First-principles data

1. CsCl [Pm-3m], -1.5% biaxial strain in the (110) plane: MS2 average volume per atom 34.7 Å3/atom; vs observed: unstrained CsCl (Pm-3m): volume = 34.84 Å³/atom (diffraction)
2. BiSbSeTe2, 2D slab, +1% biaxial strain in its plane: HSEsol electron affinity 4.70 eV
3. NbS2 [P-3m1]: GFN1-xTB (tight binding) lowest zone-center optical phonon frequency (negative if imaginary) 136.9 cm^-1
4. MgSnGe2N4 [Cm, monoclinic]: PET-MAD-S 1.6+D3(BJ) (machine-learned potential) average volume per atom 13.2 Å3/atom
5. ordered Si0.5Ge0.5 [R-3m, rhombohedral]: DFT (PBEsol) average volume per atom 21.5 Å3/atom
6. PbO, sheet, +1% uniaxial strain along a shortest lattice vector: DFT (PBEsol) valence band maximum below the vacuum level 4.69 eV
7. Ga5InN6 [P31m, trigonal], +2% biaxial strain in the (10-10) plane, other dimensions held: DFT (PBEsol) conduction-band effective mass 0.12 m_e
8. wurtzite indium arsenide [P63mc, hexagonal]: DFT (LDA) (remark: doubtful) second-order elastic constant C44 21.67 GPa, ν_VRH 0.315, Vickers hardness predicted by an empirical model 3.848 GPa, longitudinal wave velocity of the polycrystalline aggregate 4.051 km/s, polycrystalline transverse sound velocity 2.108 km/s, Debye temperature from elastic wave velocities 232.7 K; vs observed: InAs (F-43m): Poisson's ratio = 0.282 (isotropic average of measured elastic constants), Vickers hardness = 3 GPa, longitudinal speed of sound = 4.2 km/s, transverse speed of sound = 2.35 km/s; InAs (sphalerite, F-43m): Debye temperature = 249 K (0 K)
9. silicon (Si), 2D slab: PBE+D3(BJ) workfunction 4.59 eV
10. CdSiAs2 [P3m1]: DFT (LDA) lowest zone-center optical phonon frequency (negative if imaginary) 42.42 cm^-1
11. AlCuCo [P3m1, trigonal]: MACE-MPA-0 (machine-learned potential) bulk elastic modulus 137 GPa
12. VScH2 [Pmmm, orthorhombic]: DFT (LDA) near-Fermi-level density of states (DOS, window half-width ≈ 0.2 eV) 0.570 states/eV per atom, mean Fermi velocity ⟨vF⟩ 2.541 10⁵ m/s
13. ordered CdS0.5Se0.5 [P4/mmm, tetragonal], +2% biaxial strain in the (001) plane: DFT (PBEsol) E(ε) − E(0) 6.471 meV per atom, mean in-plane stress (negative in compression) 2.539 GPa
14. MoNbN2 [P-3m1, trigonal]: AM05 near-Fermi-level density of states (DOS, window half-width ≈ 0.2 eV) 0.382 states/eV per atom
15. MoTi [Pm-3m, cubic]: DFT (r2SCAN) (remark: doubtful: it includes the strain energy of another functional's geometry) relative energy E_rel (reference: Cmme structure) -3.87 meV per atom
16. Nb2SiN [P4/mmm, tetragonal]: DFT (PBE) calculated VBM–CBM gap 0.00 eV
17. SnHfSrPbO6 [Pmmm, orthorhombic], at 3 GPa: HSE06@PBE calculated VBM–CBM gap 4.61 eV
18. MoS2, sheet, on the lattice of MoSe2: DFT (PBEsol) lowest zone-center optical phonon frequency (negative if imaginary) 273.1 cm^-1
19. BeZnO2 [P3m1], -1% uniaxial strain along [1-100]: DFT (r2SCAN) calculated VBM–CBM gap 2.65 eV
20. Al3NP2 [P3m1]: PET-MAD-S 1.6 (machine-learned potential) shear modulus (VRH average) 54.62 GPa, modulus of elasticity (Hill average) 138.1 GPa, second-order elastic constant C11 157.3 GPa, second-order elastic constant C12 55.38 GPa, second-order elastic constant C13 56.17 GPa, second-order elastic constant C33 241.8 GPa
21. ordered Ga0.4Al0.6Sb [Imm2, orthorhombic], -0.75% biaxial strain in the (100) plane: DFT (r2SCAN) calculated VBM–CBM gap 1.06 eV
22. SrCaTiSnO6 [I-4], -1.5% biaxial strain in the (100) plane: DFT (PBE) c-axis lattice parameter 7.948 Å, mass per unit volume 5.255 g/cm3, mean nearest-neighbour (NN) spacing 2.076 Å, min. Sr–1NN distance 2.571 Å, maximum distance from Sr to its first-shell neighbors 3.079 Å, strain along the (100) plane normal 1.198 %
23. MnCs2Te2 [Ibam, orthorhombic], -3% uniaxial strain along [010]: DFT (PBEsol) net spin moment 1.00 μ_B/atom
24. TlCsFBr [P4mm, tetragonal]: DFT (LDA) average volume per atom 32.8 Å3/atom
25. TiLaNO2 [Pmma, orthorhombic]: DFT (r2SCAN) (remark: doubtful: it includes the strain energy of another functional's geometry) relative energy E_rel (reference: Imma structure) -19.36 meV per atom
26. MoSeTe [R3m, rhombohedral], +2.4% biaxial strain in the (0001) plane, other dimensions held: GW (G0W0 from PBEsol) calculated minimum vertical band gap 1.489 eV
27. wurtzite indium antimonide, +1.5% uniaxial strain along [1-100], other dimensions held: DFT (PBEsol) E(ε) − E(0) 1.632 meV per atom, uniaxial stress (+ tensile, − compressive) 1.031 GPa
28. TiVCo2Si2 [Pmn21], +1.5% biaxial strain in the (001) plane, other dimensions held: DFT (r2SCAN) near-Fermi-level density of states (DOS, window half-width ≈ 0.4 eV) 0.722 states/eV per atom, E(ε) − E(0) 7.985 meV per atom, mean in-plane stress (negative in compression) 6.669 GPa
29. hcp nickel [P63/mmc, hexagonal]: WC average volume per atom 10.4 Å3/atom; vs observed: Ni (Fm-3m): volume = 10.94 Å³/atom (293 K, diffraction)
30. cubic PZO: TPSS average volume per atom 14.5 Å3/atom; vs observed: PbZrO3 (Pbam): volume = 14.27 Å³/atom (100 K, diffraction)
31. InGa2N3 [Cm], +1% biaxial strain in the (100) plane: PBE0@PBE calculated VBM–CBM gap 2.06 eV
32. MoSTe [P-3m1, trigonal]: SevenNet-0 (machine-learned potential) (remark: doubtful: it includes the strain energy of another functional's geometry) heat of formation -0.54 eV/atom